DFT (PBE) gives GaCuF4 (Cmmm, orthorhombic) (cell parameters taken from CuInF4) a magnetic moment of 0.01 μB per atom.

Experimentally, unstrained CdSe (P63mc) has a volume of 28.05 Å³/atom (diffraction). Stillinger-Weber (force field) gives cadmoselite (cadmium(II) selenide) (uniaxially strained by +0.5% along [0001]) a mean atomic volume of 27.8 Å^3/atom.

PBE+D3(BJ) gives Sb4S3Se3 (Pm, monoclinic) ((001)-plane biaxial strain: -1.2%) (remark: doubtful) a me* of 0.49 m_0.

HSE06@PBE gives Sn2PbCaO6 (Amm2, orthorhombic) a calculated E_gap of 2.64 eV.

DFT-LDA predicts that CuBSe2 (P3m1) has a ΔEf of 0.08 eV/atom.

PET-OMAD-S (machine-learned potential) predicts that NbWAsP3 (Cm) (-1.2% biaxial strain in the (001) plane) has an energy difference ΔE with respect to the unstrained lattice of 4.391 meV atom⁻¹ and an average in-plane stress (tensile positive) of -3.765 GPa.

DFT (PBEsol) gives an isolated sheet of PtSnS2Se2 an E_vac − E_VBM of 5.92 eV.

DFT (PBEsol) predicts that rutile vanadium(IV) oxide (P42/mnm, tetragonal) ((110) in-plane biaxial strain of +2.25%, no out-of-plane cell relaxation) has a magnetic moment of 0.33 μB per atom.